## gold monoselenide (AuSe) (space group C2/m)
PBE0 results
calculated least direct gap: 2.59 eV

## Na2In2GeSe6 (space group Cc), on the r2SCAN+rVV10 structure
G0W0@r²SCAN results
calculated least direct gap: 3.00 eV
experiment: band gap 2.47 eV (monoclinic)

## marcasite-type osmium diphosphide, with r2SCAN cell and atomic positions
HSE06 results
calculated least direct gap: 1.81 eV

## GaMo4S8 (space group F-43m)
HSEsol results
calculated least direct gap: 0.79 eV

## SrIn2As2 (space group P63/mmc)
r²SCAN0 results
calculated least direct gap: 1.07 eV

## α-indium(I) chloride, geometry: r2SCAN-rVV10
G0W0@r²SCAN, plus r²SCAN's shift by spin-orbit coupling results
calculated least direct gap: 3.23 eV

## K3Cu3Th2S7 (space group Cmcm)
vdW-DF-cx results
calculated least direct gap: 1.37 eV
experiment: optical gap 2.49 eV (at an unstated temperature, by optical spectroscopy)

## chalcopyrite ZnSiP2 (space group I-42d)
HSEsol results
calculated least direct gap: 1.87 eV
experiment: smallest direct gap 2.98 eV (chalcopyrite, A transition, pseudodirect material)